DFT results

According to SevenNet-l3i5 (machine-learned potential), MnSiN2 (P63/mmc) (remark: not the ground state; doubtful: it relaxed to a cell whose proportions differ from the given one's by over 8%) has a compression modulus of 152 GPa.
At the r2SCAN meta-GGA level, Ti$_2$Mo$_5$ (I4/mmm) shows a compression modulus of 212 GPa.
According to SevenNet-0 (machine-learned potential), CaLi (Pm$\bar{3}$m) has a compression modulus of 14 GPa.
According to SevenNet-0 (machine-learned potential), Cs$_2$RhF$_5$ (P4/mmm) has a compression modulus of 23 GPa.
At the DFT (PBEsol) level, YLuSb (P4/nmm) shows a compression modulus of 70 GPa.
According to DFT (PBEsol), InMnGe (P4/nmm) has a compression modulus of 92 GPa.
In the lab, LaH2 (Fm-3m) shows a bulk modulus of 66.7 GPa (at room temperature, by high-pressure x-ray diffraction). According to r2SCAN meta-GGA, cubic lanthanum dihydride has a compression modulus of 64 GPa.
According to PET-OMat-S (machine-learned potential), LiAgScAlS$_4$ (I$\bar{4}$) (with the lattice vectors of LiAgAlGaS$_4$) has a compression modulus of 60 GPa.